When TlPb2Br5 [I4/mcm] is calculated with r²SCAN+rVV10, the atomic volume is 30.7 Å3/atom.
We ran r²SCAN on K2BaSiO4 [I4/mcm] and found that its atomic volume is 16.7 Å3/atom.
We ran r²SCAN on Cs2CuRhI6 [Fm-3m] and found that its atomic volume is 35.7 Å3/atom.
We ran r²SCAN+U on LaCeLu2O6 [Pmc2_1] and found that its atomic volume is 14.5 Å3/atom.
When LiIrTe2 [P-3m1] is calculated with r²SCAN+rVV10, the atomic volume is 21.5 Å3/atom.
When BaLaMnO4 [P4/nmm] is calculated with r²SCAN+U+rVV10, the atomic volume is 14.4 Å3/atom.
When EuYB2O6 [Fm-3m] is calculated with r²SCAN, the atomic volume is 8.5 Å3/atom.
We ran r²SCAN+U on Cu2Mn3F10 [P-1] and found that its atomic volume is 12.2 Å3/atom.
When Pb3FeAs8O24 [P-31m] is calculated with r²SCAN+U+rVV10, the atomic volume is 12.0 Å3/atom.
We ran r²SCAN+rVV10 on LiOH·3H2O [P1] and found that its atomic volume is 7.2 Å3/atom.
We ran r²SCAN+rVV10 on Sr2VSeS4 [P-1] and found that its atomic volume is 24.9 Å3/atom.
When Ni2FeSe2 [Ibam] is calculated with r²SCAN, the atomic volume is 15.1 Å3/atom.
We ran r²SCAN+U on CoThI5Br [P2_1] and found that its atomic volume is 47.5 Å3/atom.
When beta-LiAlH4 is calculated with r²SCAN, the atomic volume is 8.9 Å3/atom. In experiments on LiAlH4 (P21/c), the volume is 11.47 Å³/atom (diffraction).
We ran r²SCAN on Cs2AgAlF6 [Fm-3m] and found that its atomic volume is 16.4 Å3/atom.
When W2Ru5SnB2 [Cmmm] is calculated with PBE, the atomic volume is 13.5 Å3/atom.
We ran HSE06 on SrAl2Se2S2 [C2] and found that its atomic volume is 25.4 Å3/atom.
When La2Fe2Si2C [C2/m] is calculated with r²SCAN, the atomic volume is 18.2 Å3/atom.
When SrEuSe4 [P4/nbm] is calculated with r²SCAN, the atomic volume is 27.0 Å3/atom.
We ran r²SCAN on CsNaSn2 [P2_1/c] (no spin) and found that its atomic volume is 39.5 Å3/atom.
When GdTa2V2C5 [R-3m] is calculated with r²SCAN, the atomic volume is 11.1 Å3/atom.
When Tb2BeS4 [Pm] is calculated with r²SCAN+rVV10, the atomic volume is 22.8 Å3/atom.
When RbSrSb [P4/nmm] is calculated with r²SCAN, the atomic volume is 46.1 Å3/atom.
When NbRhSn [F-43m] is calculated with PBE, the atomic volume is 19.8 Å3/atom. When it is measured, the volume is 19.21 Å³/atom (diffraction).